Simulation summary

Hf$_2$S$_3$Se$_5$Zr$_2$ in P3m1, #156 was studied in MACE-MPA-0+D3(BJ) (machine-learned potential), where its volume per atom equals 23 Å³/atom. Within r²SCAN, LiSbS2 in P3m1 is found to have a volume per atom of 26 Å³/atom. SSeZn$_2$ in P3m1, #156 was studied in PBE+D3 (remark: doubtful), where its volume per atom equals 21 Å³/atom. Within rigid-ion Morse (force field), rhombohedral BaO$_3$Ti (-0.8% biaxial strain in the (10-10) plane) is found to have a volume per atom of 13 Å³/atom. Experiment gives unstrained BaO3Ti (R3m) a volume of 12.83 Å³/atom (diffraction). GdMnInO4 in I4mm was studied in PBEsol, where its volume per atom equals 12 Å³/atom. Within PET-OMat-S (machine-learned potential), Cr6AlSiC4 in P-6m2 is found to have a volume per atom of 10 Å³/atom. Within PBEsol, Fe$_2$Ni$_2$Pt in Cm, #8 (-1.5% biaxial strain in the (001) plane) is found to have a volume per atom of 12 Å³/atom. InGa6P2Sb5 in R3m was studied in MACE-MPA-0 (machine-learned potential), where its volume per atom equals 28 Å³/atom. Within PBEsol, MoN$_2$Ti in P$\bar{6}$, #174 (-0.8% biaxial strain in the (0001) plane) is found to have a volume per atom of 10 Å³/atom. Within PBE, Nd$_3$Tl in Pm$\bar{3}$m, #221 is found to have a volume per atom of 31 Å³/atom. Experimentally, Nd3Tl (Pm-3m) has a volume of 30.03 Å³/atom (diffraction). Within PBE, GaIn$_2$O$_6$Y in R3, #146 (+1% uniaxial strain along [1-100]) is found to have a volume per atom of 13 Å³/atom. Al$_2$LaLuO$_6$ in P4/mmm, #123 was studied in PBEsol, where its volume per atom equals 10 Å³/atom. Ge$_3$Si in P$\bar{4}$m2, #115 (-3% biaxial strain in the (100) plane) was studied in LDA, where its volume per atom equals 20 Å³/atom. Within PBE, NiPtSi$_2$ in Pmc2$_1$, #26 (-1.5% biaxial strain in the (100) plane) is found to have a volume per atom of 14 Å³/atom. Within MACE-MPA-0 (machine-learned potential), AsBInSb in Pmm2, #25 is found to have a volume per atom of 23 Å³/atom. Within PBEsol, CN$_5$Nb$_5$Ta in P3m1, #156 is found to have a volume per atom of 11 Å³/atom. Within MACE-MPA-0 (machine-learned potential), CuAl3 in C2/m (+1.2% uniaxial strain along [100]) is found to have a volume per atom of 15 Å³/atom. Within EAM (force field), MoCo2Al in Fm-3m (-3% uniaxial strain along [001]) is found to have a volume per atom of 14 Å³/atom. AuNiO$_2$ in P6$_3$/mmc, #194 was studied in PBEsol, where its volume per atom equals 11 Å³/atom. AlGa$_3$P$_4$ in P$\bar{4}$3m, #215 was studied in PET-MAD-S 1.6 (machine-learned potential), where its volume per atom equals 20 Å³/atom. ZrTi4V2N7 in R3m (+2% biaxial strain in the (0001) plane) was studied in PET-OMat-S (machine-learned potential), where its volume per atom equals 10 Å³/atom. hcp Ru in P6$_3$/mmc, #194 (+1% biaxial strain in the (0001) plane) was studied in EAM (force field), where its volume per atom equals 14 Å³/atom. In experiments on unstrained Ru (P63/mmc), the volume is 13.55 Å³/atom (diffraction). Within r²SCAN, ClNPb$_2$ in R$\bar{3}$m, #166 (at 2 GPa) is found to have a volume per atom of 22 Å³/atom. Within r²SCAN, BGaN$_3$Y in P3m1, #156 is found to have a volume per atom of 12 Å³/atom. Ag$_6$InPb in P4/mmm, #123 was studied in PET-OMAD-S (machine-learned potential), where its volume per atom equals 19 Å³/atom. C$_2$HfMoN$_2$Zr$_2$ in Cm, #8 (+2.25% biaxial strain in the (001) plane) was studied in PBEsol, where its volume per atom equals 12 Å³/atom. argutite (GeO$_2$) (-1.5% biaxial strain in the (001) plane) was studied in PBE, where its volume per atom equals 10 Å³/atom. In the lab, unstrained GeO2 (P42/mnm) shows a volume of 9.20 Å³/atom (diffraction). Within optB86b-vdW, AsMgNa in P4/nmm, #129 is found to have a volume per atom of 23 Å³/atom. Experimentally, it has a volume of 23.18 Å³/atom (diffraction). GaGe$_2$SbTe$_5$ in P3m1, #156 (-3% biaxial strain in the (0001) plane) was studied in rev-vdW-DF2, where its volume per atom equals 28 Å³/atom. Ag2NiSn in Pm was studied in PBE, where its volume per atom equals 17 Å³/atom. Within optB88-vdW, CGeSiSn in Pmm2, #25 is found to have a volume per atom of 19 Å³/atom. Within PET-OMat-S (machine-learned potential), rutile VO2 in P42/mnm (remark: doubtful: it relaxed to a cell whose proportions differ from the given one's by over 8%) is found to have a volume per atom of 10 Å³/atom. As measured, it has a volume of 9.77 Å³/atom (diffraction).